Task: estimate the rev-vdW-DF2 result for W substituting for Zr in ZrS (I41md) (1 in 18) (remark: doubtful: it includes the strain energy of another functional's geometry).
Answer: substitution energy 4.12 eV

Q: What does DFT (PBEsol) give for the neutral Liᵢ defect in Cs₂PaF₇ (C2/c, monoclinic) (calculated in a cell of 40 atoms)?
A: The net spin magnetisation per cell is 1 μ_B and the highest spin magnetic moment among all atomic sites is 0.291 μ_B.

Task: estimate the r²SCAN+D3(BJ) result for AlSiS₃ (P3̄1m, trigonal).
Answer: c33 35.45 GPa, c44 5.06 GPa and Poisson's ratio (Hill) 0.261

Q: What does HISS give for the (0001) facet of RuRh₃ (P6₃/mmc, hexagonal) (8.6 Å thick film)?
A: The E_vac − E_F is 5.13 eV.

Q: What does rVV10 give for the neutral V_Sn defect (next to 6 Se) in TiSnSSe₃ (P3m1, trigonal) (calculated in a cell of 36 atoms)?
A: The average DOS within approximately ±0.4 eV of the Fermi level is 0.472 states/eV per atom.

Q: What does DFT (PBEsol) give for a nanosheet of 1T-TiTe₂ (layer count 3)?
A: The E_vac − E_F is 4.95 eV.
When TiTe2 (1T-CdI2 type, P-3m1) is measured, the work function is 5.5 eV ((001) face, very-low-energy electron diffraction).

Q: What does hybrid DFT (HSE06) give for the (101) facet of FeIr₃Ga₂ (P4/mmm, tetragonal) (8.5 Å thick film)?
A: The net spin moment is 0.75 μB per atom.

Task: estimate the HSE06+D3(BJ) result for the neutral V_Se defect (site 9 of 9) in Pt₅SSe₉ (P3m1, trigonal) (60 atoms per supercell, pure elements as reference) (remark: doubtful: it includes the strain energy of another functional's geometry).
Answer: formation energy 2.63 eV